{"compound": "AuLaS2", "space_group": "P21/m", "method": "PET-OMat-S (machine-learned potential)", "incompressibility [GPa]": 44}
{"compound": "La2Pb3Pt", "space_group": "Imm2", "method": "PET-OMAD-S (machine-learned potential)", "formation energy [eV/atom]": -0.51}
{"compound": "CuNiTe", "space_group": "F-43m", "system": "-3% biaxial strain in the (001) plane, other dimensions held", "method": "r2SCAN", "remark": "without LO-TO splitting", "maximum zone-center phonon frequency (no LO-TO splitting) [cm⁻¹]": 250}
{"compound": "CaO6Pb2Pt", "space_group": "Cmmm", "system": "at 5 GPa", "method": "LDA", "remark": "doubtful", "DOS near E_F (about ±0.2 eV) [states/eV per atom]": 0.214}
{"compound": "MoPtO4", "space_group": "I41md", "method": "HSE06", "remark": "without LO-TO splitting", "maximum zone-center phonon frequency (no LO-TO splitting) [cm⁻¹]": 778}
{"compound": "Sc2HfN3", "space_group": "I4/mmm", "method": "r2SCAN", "volume per atom [Å³ per atom]": 11.4}
{"compound": "MgAg2SiTe4", "space_group": "I-42m", "system": "-2% biaxial strain in the (100) plane", "method": "r2SCAN", "volume per atom [Å³ per atom]": 30.9}
{"compound": "CuHfPdPt", "space_group": "I-4m2", "system": "+1.6% biaxial strain in the (001) plane", "method": "r2SCAN+SOC", "volume per atom [Å³ per atom]": 15.5}
{"compound": "La6MoO12", "space_group": "R-3", "system": "+1.5% biaxial strain in the (10-10) plane", "method": "PBEsol", "static dielectric constant κ": 32.5}
{"compound": "zinc-blende CdTe", "space_group": "F-43m", "system": "+0.5% uniaxial strain along [111]", "experimental value": "unstrained CdTe (F-43m): volume = 34.01 Å³/atom (diffraction)", "method": "rMS-RPBEl", "volume per atom [Å³ per atom]": 35.9}
{"compound": "CdCl2H2MgO2", "space_group": "P3m1", "method": "WC", "volume per atom [Å³ per atom]": 13.5}
{"compound": "CaCd3Te5Zn", "space_group": "R3m", "method": "LDA", "hole effective mass (harmonic mean over directions) [m_0]": 0.314}
{"compound": "ordered AlP0.5As0.5", "space_group": "Pmc21", "system": "+1% uniaxial strain along [100]", "method": "r2SCAN", "remark": "without LO-TO splitting", "maximum zone-center phonon frequency (no LO-TO splitting) [cm⁻¹]": 425}
{"compound": "H2PdRb2", "space_group": "I4/mmm", "system": "on the lattice of Cs2PdH2", "method": "TM", "theoretical band gap [eV]": 0.97}
{"compound": "Be2F6Mg", "space_group": "P-31m", "method": "PBEsol", "elastic constant C33 [GPa]": 190.9, "elastic constant C44 [GPa]": 66.99, "Poisson's ratio ν_H in the Hill approximation": 0.275, "longitudinal sound speed in the polycrystalline material [km/s]": 7.864, "isotropic aggregate V_S [km/s]": 4.378, "Debye temperature from elastic wave velocities [K]": 710.2}
{"compound": "MnPd3", "space_group": "Pm-3m", "system": "on the lattice of MnNi3", "method": "PET-OMat-S (machine-learned potential)", "remark": "without LO-TO splitting", "maximum zone-center phonon frequency (no LO-TO splitting) [cm⁻¹]": 368}
{"compound": "Se3SnZn", "space_group": "R-3", "method": "PBEsol", "remark": "doubtful: the gap is so narrow that the bands may be inverted", "electron band mass [m_0]": 0.06}
{"compound": "AsNb", "space_group": "I41md", "system": "+3.6% shear strain between [100] and [001]", "experimental value": "unstrained AsNb (I41md): band gap = 0 eV (metallic, no gap)", "method": "TASK", "theoretical band gap [eV]": 0.00}
{"compound": "Ti3Pt3Ge2C", "space_group": "I-4m2", "method": "rev-vdW-DF2", "formation energy [eV/atom]": -0.37}
{"compound": "GeH6K2", "space_group": "Fm-3m", "method": "HSE06", "remark": "without LO-TO splitting", "maximum zone-center phonon frequency (no LO-TO splitting) [cm⁻¹]": 1715}
{"compound": "MgO", "space_group": "Fm-3m", "experimental value": "shear modulus = 129 GPa (treated as isotropic solid), Young's modulus = 305 GPa (polycrystal, fully dense), C11 = 289.2 GPa (rock-salt, single crystal, 293 K), C12 = 93 GPa (cubic), C44 = 155 GPa, Poisson's ratio = 0.183 (rock salt, 293 K, Hill average of single-crystal constants, resonance)", "method": "PET-OMAD-S (machine-learned potential)", "Voigt–Reuss–Hill shear modulus [GPa]": 126.8, "VRH Young's modulus [GPa]": 302.3, "elastic constant C11 [GPa]": 295.9, "elastic constant C12 [GPa]": 97.24, "elastic constant C44 [GPa]": 149.3, "Poisson's ratio ν_H in the Hill approximation": 0.192}
{"compound": "BaMgAg", "space_group": "P4/nmm", "method": "r2SCAN", "remark": "without LO-TO splitting", "maximum zone-center phonon frequency (no LO-TO splitting) [cm⁻¹]": 203}
{"compound": "Cl5Fr2OW", "space_group": "I4mm", "system": "+1% biaxial strain in the (001) plane", "method": "PBEsol", "remark": "doubtful: the average over energy may be far from the value at the Fermi level itself, and can even change the other way", "DOS near E_F (about ±0.2 eV) [states/eV per atom]": 0.499}
{"compound": "AuPd3", "space_group": "I4/mmm", "system": "at 4 GPa", "method": "r2SCAN", "volume per atom [Å³ per atom]": 15.2}
{"compound": "perovskite KZnF3", "space_group": "Pm-3m", "system": "+3% biaxial strain in the (001) plane, other dimensions held", "method": "PBEsol", "lowest q = 0 optical phonon frequency ν_opt (minus sign if imaginary) [cm⁻¹]": 96.50}
{"compound": "BrCsF2", "space_group": "R-3m", "method": "r2SCAN", "remark": "without LO-TO splitting", "maximum zone-center phonon frequency (no LO-TO splitting) [cm⁻¹]": 449}
{"compound": "Nb4B2SnSe", "space_group": "P-6m2", "system": "on the lattice of Nb4B2SnS", "method": "PBEsol", "DOS near E_F (about ±0.2 eV) [states/eV per atom]": 0.381}
{"compound": "MgInAlO4", "space_group": "R3m", "method": "TASK", "theoretical direct gap E_g,dir [eV]": 4.622}
{"compound": "NaGaGeO4", "space_group": "I-4", "method": "PBEsol", "remark": "without LO-TO splitting", "maximum zone-center phonon frequency (no LO-TO splitting) [cm⁻¹]": 814}
{"compound": "BCo2ScSi", "space_group": "Fmm2", "method": "BEEF-vdW", "DOS near E_F (about ±0.4 eV) [states/eV per atom]": 0.502}
{"compound": "TaPdAl", "space_group": "I4mm", "method": "r2SCAN+D3(BJ)", "ab-plane ρ × λ [10⁻¹⁶ Ω m²]": 13.70, "c-axis resistivity scaling figure of merit (ρ_0λ) [10⁻¹⁶ Ω m²]": 25.07}
{"compound": "Br2Cl4Fr2KSc", "space_group": "I4/mmm", "method": "PBE0", "theoretical direct gap E_g,dir [eV]": 5.991}